Computed values

| Compound | Symmetry | System | Functional | Result | lab value |
|---|---|---|---|---|---|
| alpha-Zn3V2O8 | - | W_Zn (site 2 of 2), 1 in 6 | DFT-HSE06 | calculated largest energy gap near the Fermi level 1.706 eV; calculated energy separation between the highest filled and lowest empty states 0.575 eV; total magnetic moment per cell 4 Bohr magnetons; largest atomic spin magnetic moment 0.832 Bohr magnetons | undoped Zn3V2O8 (Cmce): band gap = 2.96 eV (powder, UV-vis absorption edge with integrating sphere) |
| zincblende BeS | No. 216 | Au_Be, 1 in 16 | SG4 | calculated largest energy gap near the Fermi level 2.481 eV; calculated energy separation between the highest filled and lowest empty states 0.000 eV | undoped BeS (F-43m): band gap = 5.5 eV |